Calculated properties

With DFT-r2SCAN, we obtain for BLiO₄Si (I4̄, tetragonal) a mean atomic volume of 9 Å^3/atom. Experiment gives it a volume of 9.29 Å³/atom (diffraction).
Calculations on B2 CsI with DFT-r2SCAN yield a volumetric mass density of 4.40 g/cm3 and a cohesion energy of 2.75 eV/atom. When CsI (Pm-3m) is measured, the density is 4.52 g/cm³ (CsCl structure, 295 K) and the cohesive energy is 534 kJ/mol (heats of formation).
With DFT-r2SCAN, we obtain for Li₂NbO₆Os (Pc, monoclinic) a computed direct gap E_g^dir of 1.07 eV.
Calculations on HgO (Ibca, orthorhombic) with r2SCAN+D4 yield a mean atomic volume of 17 Å^3/atom. Experimentally, HgO (Imm2) has a volume of 16.13 Å³/atom (diffraction).
With DFT-PBEsol, we obtain for Co₂Si₂Y (I4/mmm, tetragonal) (compare: elements) a V_PBEsol of 14.21 Å^3/atom and a PBEsol formation energy of -0.904 eV/atom.
Calculations on Fe₃S₃Tl (P3̄, trigonal) with r2SCAN+rVV10 yield a formation energy of -0.4 eV/atom.
Calculations on Cl₆CsTa (C2/c, monoclinic) with rev-vdW-DF2 yield a mean atomic volume of 28 Å^3/atom.
Calculations on F₄HV (C2/c, monoclinic) with DFT-r2SCAN yield a net magnetization of 0.3 μ_B/atom.
Calculations on H₂PdRb₂ (I4/mmm, tetragonal) with DFT-HSE06 yield a net magnetization of 0.0 μ_B/atom.
With the learned potential PET-MAD, at its own relaxed structure and not DFT's, we obtain for HgPbRh (Cmce, orthorhombic) a MLIP-relaxed volume of 21.90 Å^3/atom, a ML-potential formation energy at its own relaxed geometry of 0.040 eV/atom and an energy above hull (E_hull) from relaxation with only a machine learning interatomic potential of 151 meV atom⁻¹.
With r2SCAN+rVV10, we obtain for tolbachite (CuCl2) (C2/m) a volumetric mass density of 3.51 g/cm3, a decomposition energy (negative if stable) of -157 meV atom⁻¹ and a cohesion energy of 3.06 eV/atom. As measured, it has a density of 3.39 g/cm³ (293 to 298 K) and a cohesive energy of 2.85 eV per atom (heats of formation).
With DFT-PBE, we obtain for Be3Al2C3 (P63/mmc) a formation energy of -0.1 eV/atom.
Calculations on CsAgSe (P63/mmc) with DFT-PBE yield a formation energy of -0.7 eV/atom.
With DFT-r2SCAN, we obtain for BNa₂O₃Rb (Pmmn, orthorhombic) a formation energy of -2.1 eV/atom.
With DFT-PBE, we obtain for CsCu₂F₆ (I4₁/amd, tetragonal) a volumetric mass density of 4.42 g/cm3, a decomposition energy (negative if stable) of -40 meV atom⁻¹, a cohesion energy of 3.48 eV/atom and a total density of states (TDOS) at E_F of 0.37 per eV per atom.
Calculations on F₆GaTl (R3̄, rhombohedral) with DFT-r2SCAN yield a formation energy of -2.4 eV/atom.